compound & space group & system & experimental value & theory & remark & highest phonon wavenumber at q = 0 (without LO–TO splitting) [cm^-1] \\
\hline
sodium peroxide (NaO) & P-62m & - & highest zone-centre phonon = 794 cm⁻¹ (powder, Raman) & PBE & without LO-TO splitting & 828 \\
intermetallic HfAg$_3$ & P6$_3$/mmc & - & - & PET-OMat-S (machine-learned potential) & without LO-TO splitting & 158 \\
ordered Ba$_{0.5}$Sr$_{0.5}$TiS$_3$ & P-6m2 & - & - & MACE-MPA-0 (machine-learned potential) & without LO-TO splitting & 388 \\
barium aluminum zirconium oxide BaAl$_2$ZrO$_6$ & I-42m & - & - & SevenNet-l3i5 (machine-learned potential) & without LO-TO splitting & 667 \\
BaMg2P2 & P-3m1 & - & - & PBE & without LO-TO splitting & 300 \\
Ga$_2$AlBAs$_4$ & P3m1 & -3% uniaxial strain along [1-100] & - & GFN1-xTB (tight binding) & without LO-TO splitting & 598 \\
ordered Hf$_{0.5}$Zr$_{0.5}$S$_2$ & P-3m1 & -0.8% uniaxial strain along [1-100] & - & PBE+D3(BJ) & without LO-TO splitting & 348 \\
2H-gold & - & +5.4% shear strain between [1-100] and [0001] & - & PBE & without LO-TO splitting & 132 \\
HgSnGeO & R3m & - & - & PBE & without LO-TO splitting & 524 \\
manganese cobalt indium antimonide Mn$_3$Co$_6$In$_2$Sb & P-3m1 & - & - & PET-OMat-S (machine-learned potential) & without LO-TO splitting & 245 \\
intermetallic SrMg$_4$Hf & P-6m2 & - & - & SevenNet-l3i5 (machine-learned potential) & without LO-TO splitting & 324 \\
In3BN4 & P3m1 & - & - & LDA & without LO-TO splitting & 1177 \\
lead cadmium selenide PbCd$_3$Se$_4$ & Cm & - & - & PET-OMat-S+D3(BJ) (machine-learned potential) & without LO-TO splitting & 194 \\
rubidium hexafluoroplatinate(IV) (Rb$_2$PtF$_6$) & P-3m1 & +1.5% shear strain between [11-20] and [1-100] & - & r²SCAN & without LO-TO splitting & 586 \\
zinc blende cuprous chloride & F-43m & -1.5% biaxial strain in the (110) plane & unstrained CuCl (F-43m): highest zone-centre phonon = 173 cm⁻¹ (single crystal, 80 K, Raman) & PBE+D3(BJ) & without LO-TO splitting & 184 \\
strontium hafnium zinc antimonide SrHfZn$_4$Sb$_4$ & P2/m & - & - & MACE-MPA-0 (machine-learned potential) & doubtful: it relaxed to a cell whose proportions differ from the given one's by over 8%; without LO-TO splitting & 173 \\
iron phosphide Fe$_4$P & Pm-3m & - & - & PET-OMat-S (machine-learned potential) & without LO-TO splitting & 589 \\
B1 yttrium mononitride & - & - & - & LDA & without LO-TO splitting & 188 \\
FeRuNi2 & Fm-3m, No. 225 & - & - & MACE-MPA-0 (machine-learned potential) & not the ground state; without LO-TO splitting & 192 \\
In4PAs3 & Amm2 & - & - & PBE & without LO-TO splitting & 283 \\
manganese iron tin germanide MnFe$_5$Sn$_2$Ge$_2$ & Cm & - & - & MACE-MPA-0 (machine-learned potential) & without LO-TO splitting & 212 \\
trigonal Te & P3121 & +1.2% uniaxial strain along [1-100] & unstrained Te (crystalline tellurium, P3121): highest zone-centre phonon = 142 cm⁻¹ (Raman scattering) & LDA & without LO-TO splitting & 125 \\
ordered Sn$_{0.75}$Si$_{0.25}$O$_2$ & P2 & - & - & PBEsol & without LO-TO splitting & 756 \\
cubic argentous oxide & Pn-3m & +1.6% biaxial strain in the (001) plane, other dimensions held & unstrained Ag2O (Pn-3m): highest zone-centre phonon = 540 cm⁻¹ (powder, 300 K, far-infrared absorption) & MACE-MPA-0+D3(BJ) (machine-learned potential) & without LO-TO splitting & 490 \\